We ran r2SCAN+rVV10 on AlCl3 adsorbed on bare Ni(100) (coverage 1.04 per nm², intact) (remark: at best metastable, as a reacted form is lower in r2SCAN+rVV10) and found that its shortest Al-Ni bond length between adsorbate and surface is 2.26 angstrom, its shortest Cl-Ni bond length between adsorbate and surface is 2.33 angstrom and its largest Al-Cl bond length change upon adsorption is 0.272 angstrom.

Experiment gives Ti3O5 (C2/m) a volume of 10.93 Å³/atom (diffraction). We ran rev-vdW-DF2 on monoclinic Ti$_3$O$_5$ (space group C2/m) and found that its atomic volume is 11 Å3/atom.

We ran r2SCAN+rVV10 on the etch step *WF3 + *F → WF4(g) (the W is an adatom, and takes F from the terrace) on W(110) with 0.9 F per nm² on its terrace (1.13 nm² cell) (remark: not checked against measurements; a structure isn't fully relaxed) and found that its ΔE$_{rxn}$ including desorption of the products is 5.16 eV and its ΔE$_{des}$ of the gaseous product is 4.84 eV.

When a substitutional Ni atom (Ni$_{Si}$) in Si (lowest-energy structure taken separately for each charge) is calculated with HSE06 (remark: the spin is unsure; a charge isn't stable at this strain), the (+1/0) transition level above the valence band maximum under -2% biaxial (001) in-plane strain, for the lowest-energy orientation is -0.178 eV, the (+1/0) transition level above the valence band maximum under +2% biaxial (001) in-plane strain, for the lowest-energy orientation is -0.097 eV and the thermodynamic transition level (+1/0) relative to the valence band maximum, uniaxial stress along [110] giving -1% strain, energetically preferred orientation is -0.011 eV.